Calculated properties

We ran PBEsol on tetragonal perovskite BaTiO3 (uniaxial strain ∥ [110]: +1.2%) (remark: without LO-TO splitting) and found that its highest phonon wavenumber at q = 0 (without LO–TO splitting) is 514 cm⁻¹. Experimentally, unstrained BaTiO3 (tetragonal perovskite, P4mm) has a highest zone-centre phonon of 520 cm⁻¹ (powder, 300 K, Raman spectroscopy).
When CaPbZrNbO6 (#99) (under 5 GPa pressure) is calculated with PBEsol, the atomic volume is 13 A^3/atom.
When InBP2 (R3m) (+1% biaxial strain in the (0001) plane) is calculated with LDA, the computed band gap is 0.0 eV.
We ran PBE on ordered Sn0.5Ge0.5Pb4 (#160) and found that its E_form is 0.2 eV atom⁻¹.
When Sr4ZrTi3O12 (Pmmm) (+1% biaxial strain in the (010) plane, other dimensions held) is calculated with rigid-ion Morse (force field), the strain energy Es is 3.177 meV atom⁻¹ and the mean biaxial stress (tension positive) is 3.911 GPa.
When V2Rh4O9 (Pbam) is calculated with r2SCAN, the maximum spin magnetic moment on a single atom is 2.020 Bohr magnetons.
When ordered GeS0.5Se0.5 (#11) (+1.5% shear deformation between [100] and [010]) is calculated with HSE06@PBE (remark: doubtful: the step to a band edge, which was taken from another method's bands, may not hold here), the computed minimum direct energy gap is 1.599 eV. In the lab, unstrained GeS0.5Se0.5 (alloy, Pnma) shows a smallest direct gap of 1.38 eV (polarised absorption and photoreflectance).
When Ta2Hf2CN3 (#187) is calculated with PBE, the atomic volume is 12 A^3/atom.
We ran PET-OMat-S (machine-learned potential) on HfTi3O8 (C222) (-1% biaxial strain in the (001) plane) and found that its strain energy Es is 1.578 meV atom⁻¹ and its mean biaxial stress (tension positive) is -2.038 GPa.
We ran rigid-ion Morse (force field) on ordered Sr0.5Ba0.5ZrO3 (#123) (uniaxial strain ∥ [100]: +1.5%) and found that its atomic volume is 15 A^3/atom.
We ran WC on LaIn3 (Pm-3m) (remark: doubtful) and found that its average electron speed at the Fermi level is 5.826 10⁵ m/s.
When CaMgNH (I41md) (+1.5% biaxial strain in the (100) plane, other dimensions held) is calculated with LDA, the strain energy Es is 3.148 meV atom⁻¹ and the mean biaxial stress (tension positive) is 2.481 GPa.